Formula  Symmetry  Case  experimental value  Method  Remark  Result
FePdNi6  P4/mmm  -  -  PBEsol  -  unit cell dimension a 3.542 Å; c-axis length 7.047 Å; mass density 9.664 g/cm³; average nearest-neighbor distance 2.460 Å; shortest Ni nearest-neighbour distance 2.445 Å; maximum first-shell Ni–neighbour separation r_max 2.552 Å
MgZnO2  P3m1  (10-10) plane strained biaxially by -1%  -  CHGNet 0.3.0 (machine-learned potential)  -  energy relative to the unstrained structure 1.703 meV per atom; mean in-plane stress (negative in compression) -2.756 GPa
InGaN2  P-4m2  -  -  PET-MAD-S 1.6 (machine-learned potential)  -  average volume per atom 13 Å³ per atom
AgLaF4  P-6m2  -  -  PBEsol  -  unit cell dimension a 4.074 Å; c-axis length 5.401 Å; mass density 6.903 g/cm³; average nearest-neighbor distance 2.376 Å
Ta2S5  Pbam  -  -  r2SCAN  doubtful  harmonic average of the effective mass of holes over crystal directions 0.690 m₀
VCoSi  Pnma  -3% biaxial strain in the (100) plane  unstrained VCoSi (Pnma): volume = 12.23 Å³/atom (293 K, diffraction)  PBE  -  average volume per atom 12 Å³ per atom
HfGeTe4  Cmc21  -  -  r2SCAN+rVV10  -  harmonic average of the effective mass of holes over crystal directions 0.372 m₀
BaSrTi2O6  Amm2  biaxially strained by +2.4% in the (001) plane, cell otherwise fixed  -  SevenNet-l3i5+D3(BJ) (machine-learned potential)  without LO-TO splitting  highest Γ-point phonon frequency 629 cm-1